Formula & Space group & Case & Theory & Remark & Result & lab value \\
\hline
Nb₂ZnC & P6₃/mmc & (10-10) plane strained biaxially by +2% & r²SCAN & - & lattice constant c 13.91 Å; density 7.334 g/cm³; mean distance to the nearest neighbour 2.353 Å; shortest distance from C to its first shell of neighbours 2.170 Å; longest distance from C to its first shell of neighbours 2.192 Å; strain normal to the (10-10) plane -1.406 % & - \\
CuIn & P6₃/mmc & uniaxial strain ε = -1.5% along [1-100] & r²SCAN & doubtful: the k-mesh, or the interpolation on it, may be too coarse & lattice constant c 4.932 Å; shortest distance from Cu to its first shell of neighbours 2.466 Å & - \\
HgCdC₄N₄S₄ & I-4 & uniaxial strain ε = -3% along [100] & r²SCAN & doubtful: two programs disagree under PBEsol & lattice constant c 4.329 Å & unstrained HgCdC4N4S4 (I-4): a = 11.49, c = 4.25 Å (single crystal, X-ray diffraction) \\
cassiterite (SnO₂) & - & (100) plane strained biaxially by -0.75% & r²SCAN & - & lattice constant c 3.184 Å; density 6.907 g/cm³; mean distance to the nearest neighbour 2.062 Å; shortest distance from O to its first shell of neighbours 2.062 Å; longest distance from O to its first shell of neighbours 2.063 Å; strain normal to the (100) plane 0.957 % & unstrained SnO2 (rutile, P42/mnm): a = 4.737, c = 3.186 Å (low temperature); unstrained SnO2 (tetragonal, P42/mnm): density 7 g/cm³ \\
TiNiSi4 & P4/mmm & -0.8% biaxial strain in the (100) plane & r²SCAN & - & lattice constant c 6.849 Å; density 4.204 g/cm³; mean distance to the nearest neighbour 2.377 Å; shortest distance from Ni to its first shell of neighbours 2.328 Å; longest distance from Ni to its first shell of neighbours 2.334 Å; strain normal to the (100) plane 0.545 % & - \\
NaInPbO4 & I-4 & - & r²SCAN & doubtful: two programs disagree under PBEsol & lattice constant c 8.963 Å & - \\
zircon-type BiVO₄ & - & uniaxial strain ε = +1.6% along [100] & HSE & - & lattice constant c 6.384 Å; density 6.218 g/cm³; mean distance to the nearest neighbour 1.816 Å; shortest distance from V to its first shell of neighbours 1.701 Å; longest distance from V to its first shell of neighbours 1.704 Å; mean transverse strain -0.285 % & unstrained BiVO4 (dreyerite, I41/amd): density 6.25 g/cm³ (X-ray); unstrained BiVO4 (zircon, I41/amd): a = 7.3, c = 6.457 Å \\
Ta₂AlC MAX phase & P6₃/mmc & (10-10) plane strained biaxially by +1.2% & r²SCAN & - & lattice constant c 14.10 Å; density 11.51 g/cm³; mean distance to the nearest neighbour 2.349 Å; shortest distance from Ta to its first shell of neighbours 2.175 Å; longest distance from Ta to its first shell of neighbours 2.188 Å; strain normal to the (10-10) plane -0.927 % & unstrained Ta2AlC (P63/mmc): c = 13.863 Å (powder, X-ray diffraction), density 11.82 g/cm³ (theoretical density from lattice parameters) \\
BeZn₄S₃Te₂ & R3m & (10-10) plane strained biaxially by -2% & HSE & - & lattice constant c 47.97 Å; density 4.726 g/cm³; mean distance to the nearest neighbour 2.359 Å; shortest distance from Zn to its first shell of neighbours 2.301 Å; longest distance from Zn to its first shell of neighbours 2.577 Å; strain normal to the (10-10) plane 2.140 % & - \\
BiTlF₆ & R-3 & (10-10) plane strained biaxially by +1.2% & GGA-PBEsol & - & lattice constant c 15.56 Å; density 5.540 g/cm³; mean distance to the nearest neighbour 2.186 Å; shortest distance from Tl to its first shell of neighbours 2.175 Å; longest distance from Tl to its first shell of neighbours 2.178 Å; strain normal to the (10-10) plane -0.375 % & - \\
L10 AuCu & - & uniaxial strain ε = -2% along [100] & r²SCAN & - & lattice constant c 3.582 Å; density 14.94 g/cm³; mean distance to the nearest neighbour 2.694 Å; shortest distance from Au to its first shell of neighbours 2.694 Å; longest distance from Au to its first shell of neighbours 2.937 Å; mean transverse strain 0.878 % & unstrained AuCu (tetra-auricupride, P4/mmm): density 15.03 g/cm³; unstrained AuCu (P4/mmm): a = 2.8, c = 3.67 Å (diffraction) \\
Zn₄InGaO₇ & P6₃/mmc & (11-20) plane strained biaxially by -3.6% & r²SCAN & - & lattice constant c 31.65 Å; density 6.256 g/cm³; mean distance to the nearest neighbour 1.935 Å; shortest distance from Ga to its first shell of neighbours 1.891 Å; longest distance from Ga to its first shell of neighbours 1.924 Å; strain normal to the (11-20) plane 4.266 % & unstrained Zn4InGaO7 (P63/mmc): a = 3.285, c = 32.906 Å (single crystal, single-crystal XRD) \\